First-principles data

Ti3GaC2 in P63/mmc
functional: r²SCAN
bulk modulus B0: 173 GPa

Cd1 Mg2 Te3 in Cc
functional: r²SCAN
crystallographic density Dx: 4.40 g/cc
signed distance to the hull of all other phases (positive above): 2 meV atom⁻¹
cohesive energy: 2.78 eV atom⁻¹

Cd2 In1 Sr1 in Amm2
functional: r²SCAN
bulk modulus B0: 42 GPa

Rb3O in P63/mcm
functional: r²SCAN
lowest optical phonon frequency at Γ: 15 1/cm
highest Γ-point phonon frequency without LO–TO splitting: 321 1/cm

tetragonal Fe2B in I4/mcm
functional: r²SCAN
total magnetic moment per atom: 1.55 μB/atom
lab value: saturation moment per atom = 1.27 μB (extrapolated to 0 K)

monoclinic FePO4 (1 1 -1)
functional: r2SCAN+U
E_surf: 0.59 J m-2

Ge1 Sc5 Te5 in C2/m
functional: Ziman's formula (on r2SCAN's electron-phonon coupling, with PBEsol's spin-orbit correction)
temperature coefficient of the phonon-limited resistivity at 300 K (r2SCAN, with any spin-orbit correction): 0.366 % per K

Rh2 Si1 Y1 in P63/mmc
functional: PBEsol
ΔHf: -1.06 eV atom⁻¹

monoclinic AlNbO4
functional: Boltzmann equation in the hybrid HSE06
relative weight of the Wigner coherence term in κ_lat at 300 K (BTE with the HSE06 hybrid functional): 2.37 %
anisotropy factor κ_lat(max)/κ_lat(min) at T = 300 K from the BTE with the HSE06 hybrid functional: 1.45
min. principal κL (300 K, BTE, HSE06): 15.04 W/(m K)
mean relative phonon linewidth at 300 K (HSE06): 1.3 %
direction-averaged lattice thermal conductivity κ_lat at 300 K from the HSE06 phonon BTE: 17.39 W/(m K)
lab value: thermal conductivity = 2 W/(m K) (polycrystal, 90.6% dense, 298 K, laser flash with DSC heat capacity)

Sr2Ta2O7 in C2/m
functional: r²SCAN
total magnetic moment per atom: 0.00 μB/atom

B2 Co2 Sm1 in I4/mmm
functional: r2SCAN+rVV10
bulk modulus B0: 158 GPa

Al1 Lu1 Pt1 in P-62m
functional: r²SCAN
ΔHf: -1.22 eV atom⁻¹

As1 Rh4 Sn3 in R3
functional: r²SCAN
crystallographic density Dx: 10.34 g/cc
signed distance to the hull of all other phases (positive above): 142 meV atom⁻¹
cohesive energy: 4.69 eV atom⁻¹
DOS at the Fermi level: 0.42 per eV per atom

Bi1 Sb4 Te7 in P-3m1
functional: optB86b-vdW
atomic volume: 32.7 Å³ per atom

C1 Ga3 N3 Si1 in P3m1
functional: HSE06+D3
computed lowest direct bandgap: 3.68 eV
crystallographic density Dx: 5.59 g/cc
signed distance to the hull of all other phases (positive above): 63 meV atom⁻¹

B4 C4 Nb7 in Immm
functional: r²SCAN
r2SCAN Fermi-surface spread of the superconducting gap Δk, including any spin-orbit correction: 242 %
clean-limit λL (r2SCAN, SOC-corrected where applicable): 61 nm
r2SCAN superconducting coherence length in the clean limit, including any spin-orbit correction: 1065 nm
λep⟨(ħω)²⟩ in r²SCAN, including any correction for spin–orbit coupling: 670 meV²
r2SCAN logarithmically averaged phonon energy ħω_log, with the spin-orbit coupling correction if any: 28.6 meV

Ag1 As1 Ga2 Se2 in I-4m2
functional: a fit to the RPA's screening (on r2SCAN's bands)
screening wave vector: 1.20 Å⁻¹

Ag2CuAsO4 in P1
functional: r2SCAN with independent particles and HSE06's gap, at long wavelengths
zero-frequency birefringence at the independent-particle level: 0.165
static refractive index in the independent-particle approximation: 2.36

YPt2Zn4 in I4/mmm
functional: r²SCAN
modulus of rigidity (G): 38 GPa
Young's modulus: 105 GPa

Nd3AlGe3 in Imm2
functional: r²SCAN
modulus of rigidity (G): 54 GPa
Young's modulus: 132 GPa

In1 Nb6 Sb1 in Pm-3
functional: r²SCAN
computed bandgap energy: 0.00 eV

Ag1 Hf1 Rb1 Se3 in Cmcm
functional: r2SCAN+rVV10
computed lowest direct bandgap: 0.78 eV

Ba1 Li10 Mg2 (0 1 1) in Fmmm
functional: r²SCAN
E_surf: 0.49 J m-2

C5 In4 Nb2 (0001) in R-3m
functional: r²SCAN
vacuum work function: 2.68 eV

Bi1 Cu1 Te2 in Pnma
functional: r2SCAN+rVV10
frequency of the lowest-lying optical mode: 18 1/cm
maximum phonon frequency ω_max at Γ (with NAC): 178 1/cm

Ba1 In1 (0 1 0) in Cmcm
functional: r2SCAN+rVV10
E_surf: 0.37 J m-2

Fe1 Mn1 in Pm-3m
functional: r²SCAN
total magnetic moment per atom: 0.00 μB/atom

C6H2F4 in P21/c
functional: r2SCAN+D4
atomic volume: 11.2 Å³ per atom

Al1 Ca3 Sb3 in Pnma
functional: HSE06
computed bandgap energy: 0.81 eV
lab value: band gap = 0.65 eV

Sm2O2S in P-3m1
functional: r²SCAN
crystallographic density Dx: 6.80 g/cc
signed distance to the hull of all other phases (positive above): -124 meV atom⁻¹
lab value: density = 6.9 g/cm³ (hexagonal)

epsilon-Ag2V4O11 in C2/m
functional: r2SCAN+D4
ΔHf: -2.15 eV atom⁻¹

C1 Ta1 V2 in Cmcm
functional: r²SCAN
phonon-limited resistivity at 300 K along the most conductive direction (r2SCAN): 13.39 μΩ cm